Calculated properties

When SnRbP in P6₃mc is calculated with r²SCAN+rVV10, the ΔHf is -0.45 eV atom⁻¹.
When LaCO in C2/m is calculated with r²SCAN+rVV10, the maximum acousto-optic figure of merit M2 for longitudinal waves is 5.52 10⁻¹⁵ s³/kg, the largest Brillouin scattering figure of merit n⁷p²/ρv is 409.9 10⁻⁹ m² s/kg and the pressure coefficient of the mean refractive index is 5.54 10⁻³ per GPa.
We ran r2SCAN on CaZn5 in P6/mmm and found that its V/N is 17.0 Å^3/atom.
We ran DD-r²SCANH with spin-orbit coupling on InMg₂AgSe₄ in Cm and found that its calculated E_gap is 1.56 eV.
When Y₄SbSe₃ in R3̄m is calculated with r2SCAN, the theoretical density is 5.85 g/cm³, the ΔE vs. competing phases is 14 meV/atom, the crystal binding energy relative to isolated atoms is 5.18 eV atom⁻¹ and the N(EF) is 0.45 per eV per atom.
We ran phonons alone in r²SCAN, at 300 K on mitrofanovite Pt₃Te₄ and found that its mean free path of conduction electrons at 300 K with the r2SCAN meta-GGA is 12.0 nm.
When defect chalcopyrite cadmium indium telluride in I4̄ is calculated with HSE06, the HSE06 conduction-band complexity factor is 0.9, the HSE06 conduction-band effective mass in the light-mass direction is 0.13 m₀, the HSE06 electron effective mass along the heaviest direction is 0.18 m₀, the min[E_CB2(k) − E_CB1(k)] for k near the CBM (HSE06) is 0.62 eV, the assured Fermi surface complexity factor for electrons from HSE06 is 0.9 and the assured electron density-of-states effective mass (HSE06) is 0.14 m₀.
When V₂TiO₄ in C2/m is calculated with r2SCAN, the modulus of rigidity (G) is 91 GPa and the Young modulus is 231 GPa.
When NbBO₄ in I4₁/amd is calculated with r²SCAN+rVV10, the ΔHf is -2.86 eV atom⁻¹.
When strontium gallate (SrGa₂O₄) in P2₁/c is calculated with r2SCAN, the mean free path above which phonons carry half of the heat at 300 K (Boltzmann transport, r²SCAN) is 23.6 nm and the τ_4ph⁻¹/τ_tot⁻¹ for heat-carrying modes (r2SCAN-BTE, T = 300 K) is 13.7 %.
When double perovskite strontium aluminum tantalate is calculated with r²SCANh, the V/N is 11.7 Å^3/atom.
We ran r2SCAN on the (100) surface of BaO2 in Pa-3 (remark: perhaps lowered by a distortion) and found that its surface formation energy is 0.27 J/m².
When Nb₂Cu₂O₇ in P1̄ is calculated with r²SCAN+U, the modulus of rigidity (G) is 37 GPa and the Young modulus is 95 GPa.
We ran HSE06+D3 on bromine trifluoride (BrF₃) in Cmc2₁ and found that its calculated lowest direct bandgap is 4.63 eV, its calculated SOC-corrected band gap is 4.27 eV, its theoretical density is 3.38 g/cm³ and its ΔE vs. competing phases is -35 meV/atom.
When chalcopyrite BeGeAs₂ is calculated with AMSET without the carriers' screening of phonons (r²SCAN's bands fitted to HSE06's, with spin-orbit coupling), the ratio of POP to total scattering rate for electrons in the pristine crystal at T = 900 K is 91 %, the ratio of the maximum n-type power factor along the best axis to the worst-axis power factor at the same carrier concentration (AMSET, 900 K) is 1.1, the maximum n-type power factor along the best axis at 900 K (AMSET) is 75.7 μW/(cm K²), the electrical conductivity σ calculated with AMSET for 10¹⁹ cm⁻³ electron doping at 900 K is 129 S/cm and the AMSET-calculated mobility at 900 K for an electron concentration of 10¹⁹ cm⁻³ is 80 cm² V⁻¹ s⁻¹.
We ran r2SCAN on the (210) surface of MgZr2Ga2 in P4/mbm and found that its surface formation energy is 1.77 J/m².
When Bi2MgSnO6 in P21/c is calculated with HSE06, the calculated lowest direct bandgap is 4.19 eV.
We ran r²SCAN+rVV10 on the (0001) surface of Nb8Fe in R-3 and found that its surface formation energy is 2.70 J/m².
We ran Boltzmann equation in PET-MAD, on a structure that the potential relaxed and DFT didn't on β-indium monoselenide (temperature: 300) and found that its average lattice thermal conductivity at 300 K from the Boltzmann transport equation with a machine-learned potential is 9.39 W/(m K), its BTE-calculated κ_latt in the direction of easiest heat flow at 300 K (ML interatomic potential) is 13.52 W/(m K), its smallest principal value of the MLIP-based BTE lattice thermal conductivity tensor at 300 K is 1.13 W/(m K), its ratio of largest to smallest principal lattice thermal conductivity at 300 K from the phonon Boltzmann equation with a machine-learnt potential is 11.92, its isotopically pure mean κL at 300 K (MLIP, BTE) is 9.56 W/(m K) and its MLIP-BTE average phonon linewidth normalized by frequency at 300 K is 1.00 %. Experiment gives InSe (R3m) a thermal conductivity of 8.5 W/(m K) (in the basal plane, 295 K, beam-offset time-domain thermoreflectance).
We ran r²SCAN+rVV10 on Bi₂Se in P3̄m1 and found that its V/N is 31.1 Å^3/atom.
When zincite (zinc oxide) is calculated with DD-RSH-CAM with spin-orbit coupling, the calculated DD-RSH-CAM direct–fundamental gap difference Eg,dir − Eg is 0.00 eV.
When Zr₇Ba₂O₁₆ in R3̄ is calculated with HSE06, the calculated lowest direct bandgap is 5.67 eV and the calculated SOC-corrected band gap is 5.43 eV.
When CuSc₃O in Cmcm is calculated with isotropic Eliashberg theory in r²SCAN, the Tc (isotropic Migdal–Eliashberg) is 1.6 K.
We ran r2SCAN on the (113) surface plane of In₈MgLa₂ in P4/mmm and found that its surface formation energy is 0.66 J/m².
We ran phonons at Γ and the response to a field (r²SCAN+rVV10) on BeMgSe₂ in I4̄2d and found that its relative permittivity εr (static, AMSET input) is 7.5 and its effective polar optical phonon energy is 51 meV.
We ran r2SCAN on Al₄Fe₃Mn₂ in I4/mmm and found that its calculated E_gap is 0.00 eV.
We ran r²SCAN, from the optical spectrum on Pd₅Te in C2/m and found that its ωp,intra is 3.57 eV.
When Nb₅N₄ in I4/m is calculated with isotropic Eliashberg theory in r²SCAN, the Tc (isotropic Migdal–Eliashberg) is 19.8 K. When NbN0.8 (alloy, tetragonal, I4/mmm) is measured, the superconducting temperature is 8.9 K.
When Rh3Te8 in R-3 is calculated with r2SCAN, the ΔHf is -0.39 eV atom⁻¹.
When Ge₄TeSe₃ in R3m is calculated with r²SCAN+rVV10, the net magnetization is 0.00 μB/atom.
We ran rev-vdW-DF2 on Bi₄AsSe₇ in P3̄m1 and found that its theoretical density is 7.26 g/cm³, its ΔE vs. competing phases is 56 meV/atom and its N(EF) is 0.29 per eV per atom.
When Ir₃PrB₂ in P6/mmm is calculated with r²SCAN with the coupling to phonons, the electronic specific heat coefficient γ calculated with r2SCAN is 10.72 mJ/(mol K²).